In the lab, ZrAg (P4/nmm) shows a volume of 19.85 Å³/atom (diffraction).
Q: What does r2SCAN give for γ-CuTi-type ZrAg?
A: The cell volume per atom is 20.0 Å³ per atom.

Experimentally, unstrained AuAl2 (Fm-3m) has a volume of 18.00 Å³/atom (diffraction).
Task: estimate the LDA result for purple plague (AuAl2) (space group Fm-3m) (+1% biaxial strain in the (001) plane).
Answer: cell volume per atom 17.8 Å³ per atom

Experimentally, BAsO4 (I-4) at ambient pressure has a volume of 11.26 Å³/atom (diffraction).
Q: What does PET-OMat-S (machine-learned potential) give for cristobalite-type BAsO4 (at 10 GPa)?
A: The cell volume per atom is 10.4 Å³ per atom.

In experiments on YSi2 (P6/mmm), the volume is 17.71 Å³/atom (diffraction).
Task: estimate the LAK result for YSi2 (space group P6/mmm).
Answer: cell volume per atom 19.2 Å³ per atom

In experiments on ZrB2 (P6/mmm) at ambient pressure, the volume is 10.18 Å³/atom (diffraction).
Q: What does RPBE give for AlB2-type ZrB2 (at 5 GPa)?
A: The cell volume per atom is 10.2 Å³ per atom.

Experiment gives unstrained SiC (F-43m) a volume of 10.35 Å³/atom (diffraction).
Task: estimate the LDA result for 3C-SiC (under uniaxial strain of +4.5% in the [111] direction).
Answer: cell volume per atom 10.6 Å³ per atom

Experimentally, CdSe (P63mc) has a volume of 28.05 Å³/atom (diffraction).
Q: What does MACE-MPA-0 (machine-learned potential) give for zinc-blende CdSe?
A: The cell volume per atom is 30.3 Å³ per atom.

Q: What does PET-OMat-S (machine-learned potential) give for ZrSi2N3 (space group P-3m1)?
A: The cell volume per atom is 9.5 Å³ per atom.

In experiments on SrGaSiH (P3m1), the volume is 19.00 Å³/atom (diffraction).
Task: estimate the PET-OMAD-S (machine-learned potential) result for SrGaSiH (space group P3m1).
Answer: cell volume per atom 18.0 Å³ per atom

Task: estimate the LDA result for rock-salt CaSe (space group Fm-3m).
Answer: cell volume per atom 24.3 Å³ per atom

Q: What does PET-OMAD-S (machine-learned potential) give for HfWAlC (space group P-6m2)?
A: The cell volume per atom is 14.4 Å³ per atom.

In experiments on AgBiSe2 (R-3m), the volume is 24.77 Å³/atom (diffraction).
Task: estimate the PBEsol result for beta-AgBiSe2.
Answer: cell volume per atom 23.7 Å³ per atom

Q: What does PBE+D3(BJ) give for zincblende MgSe?
A: The cell volume per atom is 26.5 Å³ per atom.

Task: estimate the PBEsol+D3 result for ordered Cd0.5Zn0.5Se (space group P-4m2) (at 4 GPa).
Answer: cell volume per atom 23.0 Å³ per atom

Q: What does SevenNet-0 (machine-learned potential) give for NaInO2 (space group R-3m) (under uniaxial strain of -1.5% in the [0001] direction)?
A: The cell volume per atom is 12.8 Å³ per atom.

Q: What does PET-OMat-S (machine-learned potential) give for ordered Ga0.5Al0.5N (space group P3m1) (ε_biax = +2.4% in the (0001) plane)?
A: The cell volume per atom is 11.6 Å³ per atom.

Q: What does PBEsol give for LiYS2 (space group R-3m)?
A: The cell volume per atom is 19.6 Å³ per atom.

Task: estimate the PBEsol result for ZrTa2C3 (space group P-3m1).
Answer: cell volume per atom 11.5 Å³ per atom

Measurements on LiTaO3 (R3c) find a volume of 10.56 Å³/atom (diffraction).
Q: What does PBE give for ferroelectric LiTaO3 (space group R3c)?
A: The cell volume per atom is 10.9 Å³ per atom.

Task: estimate the PBE result for ordered CsI0.5Cl0.5 (space group P4/mmm).
Answer: cell volume per atom 42.0 Å³ per atom

Task: estimate the r2SCAN+rVV10 result for ordered AlP0.5Sb0.5 (space group P-4m2).
Answer: cell volume per atom 24.5 Å³ per atom

As measured, ZnSe (F-43m) has a volume of 22.55 Å³/atom (diffraction).
Q: What does PBE+D3 give for ZnSe?
A: The cell volume per atom is 22.7 Å³ per atom.

Q: What does PBE give for YAuGa (space group P63/mmc)?
A: The cell volume per atom is 21.1 Å³ per atom.

Task: estimate the MACE-MPA-0 (machine-learned potential) result for D022 TiAl3 (space group I4/mmm) (under uniaxial strain of +2% in the [110] direction).
Answer: cell volume per atom 15.8 Å³ per atom

Experiment gives Al (Fm-3m) at ambient pressure a volume of 16.41 Å³/atom (diffraction).
Q: What does PBE give for Al (at 2.5 GPa)?
A: The cell volume per atom is 16.0 Å³ per atom.

In the lab, Rb2PbCl6 (Fm-3m) shows a volume of 29.63 Å³/atom (diffraction).
Task: estimate the MACE-MPA-0 (machine-learned potential) result for Rb2PbCl6 (space group Fm-3m).
Answer: cell volume per atom 33.2 Å³ per atom

Task: estimate the PBEsol result for CaBe2Sb2 (space group P-3m1).
Answer: cell volume per atom 21.6 Å³ per atom

In experiments on GaN (P63mc), the volume is 11.52 Å³/atom (diffraction).
Task: estimate the PET-OMAD-S (machine-learned potential) result for GaN.
Answer: cell volume per atom 11.4 Å³ per atom

Task: estimate the PET-OMat-S (machine-learned potential) result for ordered Mg0.5Zn0.5O (space group R3m) (under uniaxial strain of +2.25% in the [11-20] direction).
Answer: cell volume per atom 12.4 Å³ per atom

Experiment gives BP (F-43m) a volume of 11.77 Å³/atom (diffraction).
Task: estimate the PET-OMat-S+D3(BJ) (machine-learned potential) result for zinc-blende BP.
Answer: cell volume per atom 11.4 Å³ per atom

When LiAlO2 (P41212) is measured, the volume is 10.43 Å³/atom (345 K, diffraction).
Q: What does PET-OMat-S (machine-learned potential) give for LiAlO2 (space group I41/amd)?
A: The cell volume per atom is 8.0 Å³ per atom.

Task: estimate the PET-OMat-S (machine-learned potential) result for NbRuRhAl (space group P4mm).
Answer: cell volume per atom 14.9 Å³ per atom